{"compound": "In3GaO6", "space_group": "R3", "method": "LDA", "V/N [A^3/atom]": 11.7}
{"compound": "MoReP2Cl2", "space_group": "P-6m2", "method": "PBE+D3(BJ)", "V/N [A^3/atom]": 16.5}
{"compound": "ErDy2Co13B2", "space_group": "P6/mmm, no. 191", "method": "PBE", "V/N [A^3/atom]": 12.7}
{"compound": "Nd2ZnTiO6", "space_group": "P4/mmm", "system": "at 10 GPa", "method": "MACE-MPA-0 (machine-learned potential)", "V/N [A^3/atom]": 11.6}
{"compound": "Hf2ZrTiO8", "space_group": "Amm2", "method": "PET-OMat-S (machine-learned potential)", "V/N [A^3/atom]": 11.1}
{"compound": "MnPbSTe", "space_group": "R3m, no. 160", "method": "PBEsol", "remark": "not the ground state", "V/N [A^3/atom]": 24.2}
{"compound": "tetragonal perovskite lead titanate", "method": "LDA", "V/N [A^3/atom]": 12.1, "lab value": "volume 12.62 Å³/atom (298 K, diffraction)"}
{"compound": "MgCdSn2O4", "space_group": "Pm, no. 6", "method": "PBE", "V/N [A^3/atom]": 17.4}
{"compound": "Ta3GeO8", "space_group": "I-42m, no. 121", "method": "PBE", "V/N [A^3/atom]": 11.6}
{"compound": "CsTe2Se6", "space_group": "R-3m", "method": "PBEsol", "V/N [A^3/atom]": 34.3}
{"compound": "Ni4AlSi", "space_group": "P-6m2, no. 187", "method": "SevenNet-0 (machine-learned potential)", "V/N [A^3/atom]": 11.2}
{"compound": "Na2HCl", "space_group": "R-3m", "method": "SevenNet-l3i5 (machine-learned potential)", "V/N [A^3/atom]": 19.4}
{"compound": "Ba2Hf2O5S", "space_group": "Pmmm, no. 47", "system": "under 12 GPa pressure", "method": "PBE", "V/N [A^3/atom]": 15.4}
{"compound": "Ag2S (silver sulfide)", "space_group": "Cmcm, no. 63", "system": "+2.4% equibiaxial strain in (100)", "method": "MACE-MPA-0 (machine-learned potential)", "remark": "doubtful: it relaxed to a cell whose proportions differ from the given one's by over 8%", "V/N [A^3/atom]": 23.7, "lab value": "unstrained Ag2S (P21/c): volume 17.97 Å³/atom (diffraction)"}
{"compound": "Pd2GeSi", "space_group": "Pmc21, no. 26", "system": "+3% equibiaxial strain in (001)", "method": "PET-OMAD-S (machine-learned potential)", "V/N [A^3/atom]": 15.6}
{"compound": "rhombohedral lanthanum aluminate", "system": "under 2 GPa pressure", "method": "LDA", "V/N [A^3/atom]": 10.5, "lab value": "LaAlO3 (R-3c) at ambient pressure: volume 11.05 Å³/atom (diffraction)"}
{"compound": "Ga4S3Te3", "space_group": "Immm", "method": "LDA", "V/N [A^3/atom]": 21.0}
{"compound": "Pt3PdGeSi3", "space_group": "Pm, no. 6", "method": "LDA", "V/N [A^3/atom]": 14.9}
{"compound": "In5GaAs6", "space_group": "Cm, no. 8", "method": "PET-MAD-S 1.6 (machine-learned potential)", "V/N [A^3/atom]": 27.4}
{"compound": "CdZn3Se4", "space_group": "P3m1, no. 156", "method": "PBEsol", "V/N [A^3/atom]": 23.8}
{"compound": "TaNbRu2", "space_group": "P4/mmm, no. 123", "method": "optB88-vdW", "V/N [A^3/atom]": 16.1}
{"compound": "In2GaAlN4", "space_group": "Cm, no. 8", "system": "ε_[100] = +0.75%, uniaxial", "method": "PET-OMAD-S (machine-learned potential)", "V/N [A^3/atom]": 13.1}
{"compound": "R-niobium pentoxide", "method": "LDA", "V/N [A^3/atom]": 13.4, "lab value": "volume 14.64 Å³/atom (diffraction)"}
{"compound": "HfNiGe", "space_group": "F-43m, no. 216", "system": "-1% equibiaxial strain in (001)", "method": "PBEsol", "V/N [A^3/atom]": 15.9}